With HSE06, we obtain for the (110) surface plane of tetragonal Ta₂Nb₅ (I4/mmm) (slab thickness = 6.9 Å) a density of states N(E) averaged over approximately EF ± 0.2 eV of 0.890 states/eV per atom.
Calculations on the (100) surface plane of orthorhombic Ag₂SiSe₃ (Cmc2₁) (slab thickness = 12.0 Å) with HISS yield a calculated energy gap of 2.58 eV.
Calculations on Mo substituting for Ti in B11 TiAu (P4/nmm) (1 in 16) with PET-MAD-S 1.6 (machine-learned potential) yield a substitution energy E_sub of 1.27 eV.
With r2SCAN, we obtain for tetragonal CaY₂In₉ (P4/mmm) a density of states N(E) averaged over approximately EF ± 0.4 eV of 0.434 states/eV per atom.
Calculations on the (001) surface plane of orthorhombic Ti₂Pt₃ (Cmcm) (slab thickness = 9.2 Å) with r2SCAN+SOC yield a work function of 4.59 eV.
Calculations on a sheet of RhTeBr (P3m1) (2 layers) with GW (G0W0@r2SCAN) yield a calculated energy gap of 1.60 eV.
Calculations on indium at the tin position (site 4 of 5) in trigonal ordered SnS₀.₈Se₁.₂ (P3m1) (1 out of 15) with r2SCAN+rVV10 yield a calculated largest eigenvalue gap in the neighborhood of the Fermi level of 0.713 eV and a calculated energy gap between occupied and unoccupied states of 0.000 eV. When undoped SnS0.8Se1.2 (alloy, P-3m1) is measured, the optical gap is 1.53 eV (300 K, piezoreflectance).
Calculations on the (110) surface plane of tetragonal MnRu₅Al₄ (P4/mmm) (slab thickness = 6.3 Å) with LDA yield a density of states N(E) averaged over approximately EF ± 0.2 eV of 1.093 states/eV per atom, a DOS spin polarization near EF of 7.24 % and a max. atomic spin moment ms of 2.818 μB.
Calculations on a neutral In-on-Pd antisite in PdNiCuIn2 (P3m1) (30-atom cell) with r2SCAN yield an average outward relaxation of the first-neighbor shell around the defect of 0.084 Å and a largest host-atom relaxation distance of 0.266 Å.
Calculations on orthorhombic Mg₂LaY₂ (Cmcm) with HSE06 yield a density of states N(E) averaged over approximately EF ± 0.2 eV of 1.015 states/eV per atom.
With r2SCAN+D3(BJ)-ATM, we obtain for InGeS3 (P-31m) an electron band mass of 0.21 m₀.
With HSE06, we obtain for the (100) surface plane of tetragonal HgZn₂Te₃ (I4̄m2) (slab thickness = 8.8 Å) a calculated minimum direct energy gap of 1.968 eV.
Calculations on SrGa2Si2 (P-3m1) with PET-OMat-S (machine-learned potential) yield a Hill shear modulus of 13.80 GPa, a modulus of elasticity (Hill average) of 37.82 GPa, an elastic stiffness coefficient c11 of 83.16 GPa, an elastic stiffness coefficient c12 of 23.40 GPa, an elastic stiffness coefficient c13 of 38.96 GPa and an elastic stiffness coefficient c33 of 67.82 GPa.
With PET-OMat-S (machine-learned potential), we obtain for gallium at the zinc position in tetragonal Ag₂ZnCl₄ (I4̄) (1 out of 5) a substitution energy E_sub of 1.06 eV.
Calculations on the (100) surface plane of CrB-type ZrSi (slab thickness = 5.6 Å) with AM05 yield a work function of 3.42 eV.
With r2SCAN+rVV10+SOC, we obtain for Pb substituting for Ag in CaYAgCu (F-43m) (1 in 8) (remark: doubtful) a substitution energy E_sub of -1.01 eV.
Calculations on the (112̄0) surface plane of trigonal ordered AlP₀.₂₅As₀.₇₅ (P3m1) (slab thickness = 4.0 Å) with HSE06 yield a surface energy σ of 0.65 J/m^2.
With r2SCAN, we obtain for aluminum at the cadmium position (site 2 of 2) in monoclinic ordered Cd₀.₄Zn₀.₆Te (Cm) (1 out of 6) a lattice parameter along the a axis of 14.79 Å, a b lattice parameter of 4.421 Å, a cell length c of 10.92 Å, an average distance from the dopant site to its 4 nearest neighbors of 2.678 Å and a relative change in mean atomic volume of 0.030 %.
Calculations on the (110) surface plane of tetragonal Rh₄NiIn₅ (P4/mmm) (slab thickness = 8.8 Å) with r2SCAN yield a ⟨dNN⟩ of 2.699 Å, a slab thickness d between the centres of the outermost atoms of 7.033 Å and a shortest nearest-neighbor distance of 2.584 Å.
Calculations on Cl substituting for O (next to 2 Ti) in Sr3NbTi2O9 (P-3m1) (1 in 27) with HSE06 yield a substitution energy E_sub of 4.03 eV.
With DD-r2SCANH, we obtain for tetragonal CsRbBr₂F₂ (I4mm) a calculated largest eigenvalue gap in the neighborhood of the Fermi level of 5.803 eV and a calculated energy gap between occupied and unoccupied states of 5.803 eV.
Calculations on trigonal GaAl₃P₂As₂ (P3m1) with HSE06 yield a cell volume per atom of 21.7 A^3/atom.
Calculations on a neutral tantalum antisite on the selenium site (3-fold site) in monoclinic Ta₂SnSe₄ (Cm) (cell size N_atoms = 35) with r2SCAN yield an average outward relaxation of the first-neighbor shell around the defect of -0.039 Å and a largest host-atom relaxation distance of 0.860 Å.
With r2SCAN, we obtain for a neutral lithium-site vacancy (site 1 of 2) in hexagonal LiO (P6̄m2) (48-atom supercell, O-rich conditions) a formation energy E_f of 0.72 eV.